First-principles data

Within r2SCAN meta-GGA, Na2Al2SSe3 [C2] (remark: without LO-TO splitting) is found to have a highest phonon wavenumber at q = 0 (without LO–TO splitting) of 429 cm-1. Within r2SCAN meta-GGA, AlIn2N3 [Imm2] (remark: without LO-TO splitting) is found to have a highest phonon wavenumber at q = 0 (without LO–TO splitting) of 686 cm-1. rock-salt ZrC [Fm-3m] (-1.5% biaxial strain in the (110) plane) was studied in HSE06 hybrid DFT (remark: without LO-TO splitting), where its highest phonon wavenumber at q = 0 (without LO–TO splitting) equals 454 cm-1. When unstrained ZrC (Fm-3m) is measured, the zone-centre TO phonon is 13 THz (zone-centre optical mode, TO and LO not distinguished). BiTeF [P63mc] (under biaxial strain of +1% in the (0001) plane) was studied in DFT (PBEsol) (remark: without LO-TO splitting), where its highest phonon wavenumber at q = 0 (without LO–TO splitting) equals 206 cm-1. Within DFT (PBEsol), BeZn3S4 [R3m] (uniaxially strained by +0.8% along [1-100]) (remark: without LO-TO splitting) is found to have a highest phonon wavenumber at q = 0 (without LO–TO splitting) of 591 cm-1. CdZn3Se4 [P-4m2] was studied in DFT-LDA (remark: without LO-TO splitting), where its highest phonon wavenumber at q = 0 (without LO–TO splitting) equals 239 cm-1. Within DFT-LDA, Pd3In [Pm-3m] (uniaxially strained by -1% along [001]) (remark: without LO-TO splitting) is found to have a highest phonon wavenumber at q = 0 (without LO–TO splitting) of 215 cm-1. Within PET-OMAD-S (machine-learned potential), RuSn2 [I4/mcm] (remark: without LO-TO splitting) is found to have a highest phonon wavenumber at q = 0 (without LO–TO splitting) of 234 cm-1. Mo2Ge3 [I4/mmm] was studied in HSE06 hybrid DFT (remark: without LO-TO splitting), where its highest phonon wavenumber at q = 0 (without LO–TO splitting) equals 249 cm-1. Within r2SCAN meta-GGA, Sc6AlGaN2 [Fm-3m] (remark: without LO-TO splitting) is found to have a highest phonon wavenumber at q = 0 (without LO–TO splitting) of 519 cm-1. nickel disilicide [Fm-3m] ([110]–[001] shear strain: +6.75%) was studied in MACE-MPA-0 (machine-learned potential) (remark: without LO-TO splitting), where its highest phonon wavenumber at q = 0 (without LO–TO splitting) equals 294 cm-1. TiSnO4 [I41/amd] was studied in BEEF-vdW (remark: without LO-TO splitting), where its highest phonon wavenumber at q = 0 (without LO–TO splitting) equals 846 cm-1. Within PET-OMAD-S (machine-learned potential), YCuSe2 [P3m1] (remark: without LO-TO splitting) is found to have a highest phonon wavenumber at q = 0 (without LO–TO splitting) of 221 cm-1. RhSn [P63/mmc] was studied in HSE06 hybrid DFT (remark: without LO-TO splitting), where its highest phonon wavenumber at q = 0 (without LO–TO splitting) equals 214 cm-1. Within HSE06 hybrid DFT, Zr2VAl3 [R-3m] (remark: without LO-TO splitting) is found to have a highest phonon wavenumber at q = 0 (without LO–TO splitting) of 456 cm-1. Within HSE06+D3(BJ), SnPt2S4Se2 [P3m1] (+3% uniaxial strain along [1-100]) (remark: without LO-TO splitting) is found to have a highest phonon wavenumber at q = 0 (without LO–TO splitting) of 350 cm-1. Within r2SCAN meta-GGA, Ag2HgBr2I2 [P1] (+1.5% biaxial strain in the (010) plane) (remark: without LO-TO splitting) is found to have a highest phonon wavenumber at q = 0 (without LO–TO splitting) of 142 cm-1. BiN2F5 [Immm] ([010]–[100] shear strain: +1.2%) was studied in rVV10 (remark: doubtful: the differences between the cells may be largely numerical noise or rounding; without LO-TO splitting), where its highest phonon wavenumber at q = 0 (without LO–TO splitting) equals 2320 cm-1. Within r2SCAN meta-GGA, ordered Mg0.2Zn0.8O [I4/m] (remark: without LO-TO splitting) is found to have a highest phonon wavenumber at q = 0 (without LO–TO splitting) of 486 cm-1. alpha-silicon nitride [P31c] (under biaxial strain of +4.5% in the (11-20) plane) was studied in DFT (PBEsol) (remark: without LO-TO splitting), where its highest phonon wavenumber at q = 0 (without LO–TO splitting) equals 959 cm-1. Measurements on unstrained Si3N4 (P31c) find a highest zone-centre phonon of 1034 cm⁻¹ (powder, Raman spectroscopy at room temperature). Within HSE06 hybrid DFT, ScAlSn [Cmcm] (remark: without LO-TO splitting) is found to have a highest phonon wavenumber at q = 0 (without LO–TO splitting) of 298 cm-1. Ti2NiPdGa2 [P-6m2] (under 12 GPa pressure) was studied in MACE-MPA-0 (machine-learned potential) (remark: without LO-TO splitting), where its highest phonon wavenumber at q = 0 (without LO–TO splitting) equals 284 cm-1. Rb2TlI3 [Immm] (under biaxial strain of -1.5% in the (001) plane) was studied in DFT-LDA (remark: without LO-TO splitting), where its highest phonon wavenumber at q = 0 (without LO–TO splitting) equals 113 cm-1. Within vdW-DF3-opt1, InY2Ag [P4/mmm] (remark: without LO-TO splitting) is found to have a highest phonon wavenumber at q = 0 (without LO–TO splitting) of 150 cm-1. Within HISS, SbSO [I4/mmm] (uniaxially strained by +1% along [110]) (remark: without LO-TO splitting) is found to have a highest phonon wavenumber at q = 0 (without LO–TO splitting) of 567 cm-1. CaAl2TiO6 [R3] was studied in DFT (PBEsol) (remark: without LO-TO splitting), where its highest phonon wavenumber at q = 0 (without LO–TO splitting) equals 747 cm-1. Within DFT (PBEsol), BaCu2GeSe4 [I222] (under biaxial strain of -1.5% in the (001) plane) (remark: without LO-TO splitting) is found to have a highest phonon wavenumber at q = 0 (without LO–TO splitting) of 284 cm-1. Within DFT (PBEsol), KSnP [P3m1] (remark: without LO-TO splitting) is found to have a highest phonon wavenumber at q = 0 (without LO–TO splitting) of 302 cm-1. Within SevenNet-l3i5 (machine-learned potential), Cd5OTe4 [I-4m2] (remark: without LO-TO splitting) is found to have a highest phonon wavenumber at q = 0 (without LO–TO splitting) of 249 cm-1. D019 Fe3Sn [P63/mmc] (under biaxial strain of -1.2% in the (0001) plane) was studied in MACE-MPA-0 (machine-learned potential) (remark: without LO-TO splitting), where its highest phonon wavenumber at q = 0 (without LO–TO splitting) equals 195 cm-1. Within r2SCAN meta-GGA, Sn2PbSi5 [Cmm2] (remark: without LO-TO splitting) is found to have a highest phonon wavenumber at q = 0 (without LO–TO splitting) of 422 cm-1. Ar [Pm-3n] (at 1.5 GPa) was studied in rVV10 (remark: without LO-TO splitting), where its highest phonon wavenumber at q = 0 (without LO–TO splitting) equals 184 cm-1.